MnCoIn2 (P4/mmm); PET-OMat-S (machine-learned potential); atomic volume: 15.6 Å³ per atom
bcc iron, (110) surface plane, thickness t = 12.0 Å; PBEsol; theoretical electronic band gap: 0.00 eV; vs experimental value: bulk Fe (Im-3m): band gap = 0 eV (a metal, no gap)
KEuAu2Al2 (Cm), (010) surface plane, thickness t = 9.7 Å; PBE; avg. NN distance rNN: 2.775 Å; distance between the top and bottom atomic planes of the slab: 8.869 Å; shortest interatomic distance d_min: 2.537 Å
BC8 carbon, substitutional Sn atom (Sn_C), site fraction 1/32; PW91; theoretical widest DOS gap near the Fermi level EF: 1.603 eV; theoretical energy of the lowest unoccupied state relative to the highest occupied state: 1.603 eV; vs experimental value: undoped C (diamond): band gap = 5.5 eV (indirect, CVD diamond, EELS)
PdAu (R-3m), (10-10) surface plane, thickness t = 6.5 Å; PBE; DOS within ~0.2 eV of EF: 0.944 states/eV per atom
AgCuAl (Imm2), (100) surface plane, thickness t = 6.0 Å; PBEsol; DOS within ~0.2 eV of EF: 0.328 states/eV per atom
WRuSi (P31m), As incorporated on the Si sublattice (As_Si) (3-fold site), site fraction 1/9; PET-OMat-S (machine-learned potential); energy of substitution: 1.17 eV
LaScSb (I4/mmm), (100) surface plane, thickness t = 9.0 Å; PBE; DOS within ~0.2 eV of EF: 1.469 states/eV per atom
CoPt (C2/m); MEAM (force field); incompressibility: 229 GPa
ordered Cd0.5Hg0.5S (Pmn21), (100) surface plane, thickness t = 6.3 Å; HSE06@PBE; theoretical electronic band gap: 2.54 eV
ordered FeS0.5Se0.5 (P4mm), sheet, 1L; PBEsol; DOS within ~0.2 eV of EF: 0.613 states/eV per atom
Ge5SiN8 (R-3m), B substituting for Ge (4-fold site), 1 in 10; PET-OMat-S (machine-learned potential); energy of substitution: 1.69 eV